| crystal | symmetry | system | functional | remark | result | measured |
|---|---|---|---|---|---|---|
| YZrAs2 | C2/m, #12 | - | r2SCAN | - | mean atomic volume 22.2 Å³ per atom | - |
| Cd2HgS2Te | P3m1, #156 | - | r2SCAN | - | mean atomic volume 28.6 Å³ per atom | - |
| PtZn2 | I4/mmm, #139 | - | SCAN | - | mean atomic volume 14.0 Å³ per atom | - |
| TiCu3 | Pmmn | -1.5% uniaxial strain along [100] | HSE06 | - | calculated band gap E_g 0.00 eV | - |
| Ti3GaC | Pm-3m | - | PBEsol | - | average DOS within approximately ±0.4 eV of the Fermi level 0.649 states/eV per atom | - |
| V3Ag | Cmmm, #65 | - | HSE06 | - | formation energy 0.16 eV atom⁻¹ | - |
| stannite Ag2CoSnS4 | - | - | PBEsol+U | - | total magnetic moment per atom 0.00 μB/atom | - |
| BaRh3B2 | P6/mmm, #191 | biaxially strained by +1% in the (0001) plane | r2SCAN | - | average DOS within approximately ±0.2 eV of the Fermi level 0.280 states/eV per atom; E_strain 3.318 meV/atom; mean in-plane normal stress in the tension-positive convention 3.810 GPa | - |
| rock-salt CdS | Fm-3m, #225 | uniaxial strain ∥ [110]: +0.5% | HSE06 | - | calculated band gap E_g 1.21 eV | unstrained CdS (wurtzite, zincblende): band gap = 2.42 eV (300 K, direct) |
| ZnSnP2 | P-4m2, #115 | 4 GPa | PBEsol | without LO-TO splitting | highest Γ-point phonon frequency 351 1/cm | - |
| Ti4MoWAl6 | C2/m | +0.8% uniaxial strain along [010] | SCAN+rVV10 | - | average DOS within approximately ±0.4 eV of the Fermi level 0.578 states/eV per atom | - |
| Cd3InGa2Sb3S3 | Cm, #8 | - | MACE-MPA-0 (machine-learned potential) | - | polycrystalline transverse sound velocity 1.897 km s⁻¹; θ_D^el 205.8 K | - |
| beta-BiAsO4 | - | (110) biaxial strain, ε_∥ = -1.5%, ε_⊥ = 0 | LDA | - | E_strain 5.975 meV/atom; mean in-plane normal stress in the tension-positive convention -5.319 GPa | - |
| Ta2NbIr | Fm-3m | - | HSE12s | - | lowest zone-center optical phonon frequency (negative if imaginary) 148.8 1/cm | - |
| Rb2K2Sr3CaBi4 | Fmm2, #42 | - | r2SCAN | - | lowest zone-center optical phonon frequency (negative if imaginary) 32.15 1/cm | - |
| Sc2PdCu2 | I4/mmm | - | HSE06 | - | formation energy -0.57 eV atom⁻¹ | - |
| L12 Ni3Pd | Pm-3m, #221 | - | PBEsol | - | C12 175.9 GPa; C44 128.9 GPa; maximum local spin moment 0.710 μB; Poisson's ratio (Hill) 0.307; polycrystalline longitudinal sound velocity 5.820 km s⁻¹; polycrystalline transverse sound velocity 3.068 km s⁻¹ | - |
| Ge5SSe2Te2 | Cm | - | PBEsol | doubtful: the gap is so narrow that the bands may be inverted | m_h* (harmonic average over directions) 0.094 mₑ | - |
| Ag4Al4S5O3 | P1, #1 | - | GW (G0W0@r2SCAN) | - | calculated band gap E_g 2.18 eV | - |
| Ta2CuAl3 | R-3m | - | mBEEF | - | formation energy -0.38 eV atom⁻¹ | - |
| Hf3ZrPd2 | P4mm | - | r2SCAN | - | formation energy -0.51 eV atom⁻¹ | - |
| CaHgAsCl | R-3m, #166 | - | rVV10 | without LO-TO splitting | highest Γ-point phonon frequency 219 1/cm | - |
| orthorhombic LaTaO4 | - | biaxially strained by -1.2% in the (010) plane | RS-DDH+SOC | - | calculated direct band gap 5.513 eV | - |
| CoNiW2P4 | P-3m1, #164 | - | r2SCAN | - | ρ(300 K) 33.8 uOhm cm | - |
| KNa2H2F | Amm2 | - | r2SCAN+D4 | - | mean atomic volume 15.8 Å³ per atom | - |
| HfNi2Si2 | I4/mmm, #139 | 5 GPa | PET-MAD-S 1.6 (machine-learned potential) | - | lowest zone-center optical phonon frequency (negative if imaginary) 155.5 1/cm | - |
| ZrCuGe | P4/nmm | - | r2SCAN+SOC | - | average DOS within approximately ±0.2 eV of the Fermi level 0.371 states/eV per atom | - |
| ZrSn2SSe5 | P3m1 | - | mBEEF | - | m_h* (harmonic average over directions) 0.333 mₑ | - |
| Ag2CdSiS4 | I-42m, #121 | - | HISS | - | calculated direct band gap 2.758 eV | Ag2CdSiS4 (Pmn21): band gap = 2.56 eV (powder, diffuse reflectance) |
| HgSnSe2 | P4/mmm, #123 | - | PBEsol | - | lowest zone-center optical phonon frequency (negative if imaginary) 31.65 1/cm | - |
| CsKWO2F4 | Cm | +3% biaxial strain in the (001) plane | HSE06 | - | calculated band gap E_g 4.77 eV | - |
| Ge3S5Te | P31m, #157 | - | rVV10 | - | mean atomic volume 22.0 Å³ per atom | - |